| Crystal | Space group | System | Functional | Remark | Result | experiment |
|---|---|---|---|---|---|---|
| brownmillerite-type Co2Sr2O5 | Ima2, no. 46 | - | DFT (LDA) | - | a-axis lattice constant 15.386 angstrom; b-axis length 5.326 angstrom; c-axis length 5.288 angstrom | a = 5.47, b = 5.574, c = 15.745 Å (brownmillerite, on the paper's own axes) |
| α-Bi2O2(SeO3) | Aem2 | - | RPBE | it relaxed far from the starting structure | E_form -0.99 eV per atom | formation enthalpy -959.49 kJ/mol (298.15 K, solution reaction calorimetry) |
| orthorhombic LaInO3 | Pnma | - | B3LYP | - | calculated band gap Eg 4.41 eV | - |
| ScAu2 | I4/mmm | - | DFT (LDA) | - | a-axis lattice constant 3.477 angstrom; c-axis length 8.598 angstrom | a = 3.508, c = 8.725 Å (MoSi2 type) |
| bixbyite La2O3 | - | - | hybrid DFT (HSE06) | - | E_form -3.53 eV per atom | La2O3 (A-type hexagonal, P-3m1): formation enthalpy -1793.7 kJ/mol, or -3.7181 eV/atom |
| B20 CoSi | P213 | - | BEEF-vdW, with its ensemble's spread | - | E_form -0.55 eV per atom | formation enthalpy -24 kcal/mol, or -0.52 eV/atom (FeSi type) |
| orthorhombic ThBa3Se7 | Imm2, no. 44 | - | SCAN | - | E_form -1.88 eV per atom | - |
| spinel ZnGa2O4 | Fd-3m | on the r2SCAN structure | r²SCAN0 | - | calculated band gap Eg 5.55 eV | - |
| NaCl-type KH | - | - | vdW-DF-cx | - | a-axis lattice constant 5.658 angstrom | a = 5.698 Å (rocksalt) |
| tetragonal Ga3Nb5 | I4/mcm, no. 140 | - | r²SCAN+D3 | - | a-axis lattice constant 10.268 angstrom; c-axis length 5.024 angstrom | a = 10.306, c = 5.07 Å (W5Si3 type) |
| 1:2 ordered perovskite Nb2MgBa3O9 | - | - | HSEsol | - | calculated band gap Eg 4.35 eV | - |
| C14 Al2Zr | P6_3/mmc, no. 194 | - | DFT (PBEsol) | - | E_form -0.55 eV per atom | formation enthalpy -168.9 kJ/mol (C14 Laves, MgZn2 type (hP12), 298 K, solution calorimetry in liquid Al) |
| Rb4Ge(P2Se6)2 | Pca21 | - | DFT (PBEsol) | - | E_form -0.54 eV per atom | - |
| alpha-GeSe | Pnma, no. 62 | - | AM05 | - | a-axis lattice constant 10.737 angstrom; b-axis length 3.836 angstrom; c-axis length 4.357 angstrom | a = 10.818, b = 3.833, c = 4.388 Å (powder XRD, on the paper's own axes) |
| marcasite FeTe2 | Pnnm | - | DFT (PBEsol) | - | a-axis lattice constant 5.172 angstrom; c-axis length 3.836 angstrom | a = 5.26 Å (ε, oP6, on the paper's own axes) |
| tetragonal SnF4 | I4/mmm, no. 139 | - | r²SCAN0 | - | calculated minimum direct energy gap 7.41 eV | - |